[rigid-ion Morse (force field)] tetragonal rutile SnO2, -1% biaxial strain in the (001) plane: volume = 11.8 Å³ per atom [measured: unstrained SnO2 (P42/mnm): volume = 11.92 Å³/atom (diffraction)]
[DFT (PBE)] tetragonal PbSn4Se5 [I4/mmm, no. 139]: elastic constant C44 = 18.62 GPa, Poisson's ratio (Hill average) = 0.247, longitudinal speed of sound in a polycrystal = 3.738 km/s, transverse speed of sound in a polycrystal = 2.168 km/s, elastic Debye temperature = 234.6 K
[DFT (PBE)] HfZr2N3 [P-3m1]: formation energy = -1.97 eV per atom
[DFT (PBE)] orthorhombic ordered In0.4Sc0.6N [Immm, no. 71] (remark: doubtful): mean electron effective mass = 0.47 electron masses
[PBE+D3(BJ)] monoclinic ordered Ge0.75Si0.25O2 [P2/m, no. 10], +0.8% biaxial strain in the (010) plane: mean electron effective mass = 0.28 electron masses
[PET-OMat-S (machine-learned potential)] trigonal CaGeP2 [P3m1, no. 156]: bulk modulus = 39 GPa
[DFT (PBE)] rhombohedral Mg2GeSiO6 [R3, no. 146]: hole mass (harmonic mean over directions) = 2.198 m_e
[SCAN] hexagonal close-packed Zn, at 15 GPa: computed band gap = 0.00 eV [measured: Zn (P63/mmc) at ambient pressure: band gap = 0 eV (a metal, no gap)]
[DFT (PBEsol)] Ti2WVO8 [Cmmm] (remark: not the ground state): volume = 10.5 Å³ per atom
[DFT (PBE)] SnSiO4 [Pmn21], +1% biaxial strain in the (001) plane, other dimensions held: mean electron effective mass = 0.26 electron masses
[DFT (PBE)] cubic ordered Mg0.75Zn0.25O [Pm-3m, no. 221], +2.4% shear strain between [001] and [110]: lowest optical phonon at the zone centre (negative if imaginary) = 176.5 cm⁻¹, mean electronic relative permittivity = 3.728
[DFT (PBE)] SnCdSeTe [P4/mmm]: density of states within about 0.2 eV of the Fermi level = 0.187 states/eV per atom, mean Fermi velocity = 6.947 10⁵ m/s
[PBE+U] tetragonal Ni3AuO4 [P4_2mc, no. 105]: lattice constant a = 5.672 Å, lattice constant c = 5.699 Å
[DFT (PBE)] monoclinic BeGa2O4 [P2_1/m, no. 11]: volume = 11.6 Å³ per atom
[MACE-MPA-0 (machine-learned potential)] tetragonal SrTiO3 [I4/mcm]: volume = 12.2 Å³ per atom [measured: volume = 11.84 Å³/atom (diffraction)]
[PBE0] Ga2PSb [P-4m2], +1% biaxial strain in the (001) plane: computed smallest direct gap = 1.555 eV